Simulation summary

Calculations on SrNiGe3 in Fmm2 with DFT (PBEsol) yield a volume of 18.6 A^3/atom. Calculations on Pb3SSe2 in C2/c with DFT (PBEsol) yield a volume of 27.5 A^3/atom. Calculations on CaGaGeH in P3m1 with r2SCAN meta-GGA yield a volume of 17.5 A^3/atom. Experiment gives it a volume of 17.90 Å³/atom (diffraction). Calculations on PtCl3I in C2/m with r2SCAN+D3(BJ) yield a volume of 25.1 A^3/atom. With HISS, we obtain for Cd2Hg3Te5 in R3m a volume of 34.6 A^3/atom. Calculations on BaBiO2I in Cmcm with HSE06 hybrid DFT yield a volume of 25.6 A^3/atom. In the lab, it shows a volume of 24.69 Å³/atom (diffraction). Calculations on K2GeAs2 in Ibam with DFT (PBEsol) yield a volume of 30.2 A^3/atom. When K2GeAs2 (Ibam) is measured, the volume is 30.58 Å³/atom (diffraction). With r2SCAN meta-GGA, we obtain for SiSn in P-6m2 (+0.8% biaxial strain in the (0001) plane) a volume of 27.5 A^3/atom. With r2SCAN meta-GGA, we obtain for TiCoPtAl in I-4m2 a volume of 13.6 A^3/atom. With r2SCAN meta-GGA, we obtain for Hf2Ru in P4/mmm a volume of 18.6 A^3/atom. With HSE06 hybrid DFT, we obtain for InCdAs2 in P2/m a volume of 24.4 A^3/atom. With SCAN, we obtain for Ba2Ca2As2O in I4/mmm a volume of 26.9 A^3/atom. With DFT (PBEsol), we obtain for PtAu2In in I-4m2 a volume of 17.1 A^3/atom. With DFT (PBEsol), we obtain for Mo3In in Pm-3n a volume of 16.2 A^3/atom. With r2SCAN-L, we obtain for Ca2HgGe in Fm-3m a volume of 25.3 A^3/atom. Calculations on Ga2Se2Te in I41md with DFT (PBEsol) yield a volume of 28.3 A^3/atom. Measurements on it find a volume of 28.26 Å³/atom (diffraction). Calculations on Ga5NP4 in R3m with HSE06 hybrid DFT yield a volume of 18.5 A^3/atom. With r2SCAN meta-GGA, we obtain for V3Si in P4/mmm a volume of 13.0 A^3/atom. Experimentally, V3Si (Pm-3n) has a volume of 13.03 Å³/atom (diffraction). Calculations on tetragonal rutile SnO2 (-1.2% uniaxial strain along [100]) with optB88-vdW yield a volume of 12.7 A^3/atom. Measurements on unstrained SnO2 (P42/mnm) find a volume of 11.91 Å³/atom (diffraction). Calculations on wurtzite InAs in P63mc (-1% uniaxial strain along [11-20]) with r2SCAN+D3(BJ)-ATM+SOC yield a volume of 28.0 A^3/atom. Measurements on unstrained InAs (F-43m) find a volume of 27.79 Å³/atom (diffraction). Calculations on LuInV2O8 in I-4m2 with HSE06 hybrid DFT yield a volume of 12.5 A^3/atom. With DFT (PBEsol), we obtain for Y2Rh6BC in Fm-3m a volume of 14.2 A^3/atom. Calculations on BiSbTe2S in P2/m with rVV10 yield a volume of 32.0 A^3/atom. Calculations on Hg5Se2Te3 in R3m with SevenNet-l3i5 (machine-learned potential) yield a volume of 34.5 A^3/atom.